DFT results

1. Ti2CBr2 (R-3m): r²SCAN+rVV10 average volume per atom 17 Å3/atom
2. triclinic Mg₂CdO₂(SO₄) (P-1): r2SCAN meta-GGA average volume per atom 12 Å3/atom
3. monoclinic Li₂AlB₅O₁₀ (P2₁/c): r2SCAN meta-GGA average volume per atom 10 Å3/atom; vs observed: volume = 10.29 Å³/atom (295 K, diffraction)
4. monoclinic CaLaFeVO₆ (Pc): r²SCAN+U average volume per atom 12 Å3/atom
5. tetragonal MnPd₉Bi₂ (P4/mmm): r2SCAN meta-GGA average volume per atom 16 Å3/atom
6. monoclinic Rb₆AuI₂Cl₃ (C2/m): r²SCAN+rVV10 average volume per atom 40 Å3/atom
7. orthorhombic Ni₂PdSb (Pmmn): r2SCAN meta-GGA average volume per atom 14 Å3/atom
8. Ti2TaNb (P4/mmm): r2SCAN meta-GGA average volume per atom 18 Å3/atom
9. tetragonal CrAl₃ (I4/mmm): r2SCAN meta-GGA average volume per atom 15 Å3/atom
10. orthorhombic CaGdCuTeSe₂ (Cmcm): r²SCAN+rVV10 average volume per atom 26 Å3/atom
11. hexagonal CaGe₂ (calcium digermanide) (P6₃mc): r2SCAN meta-GGA average volume per atom 23 Å3/atom
12. orthorhombic Ti₃Ir₄Al (Pmma): r2SCAN meta-GGA average volume per atom 15 Å3/atom
13. C11H14N2O5 (P-1): r²SCAN+rVV10 average volume per atom 9 Å3/atom
14. La8Au2In (C2/m): r2SCAN meta-GGA average volume per atom 32 Å3/atom
15. C7H10B2O5 (P-1): r²SCAN+rVV10 average volume per atom 9 Å3/atom; vs observed: volume = 9.50 Å³/atom (100 K, diffraction)
16. Mn2CoRh (Imm2): r2SCAN meta-GGA average volume per atom 13 Å3/atom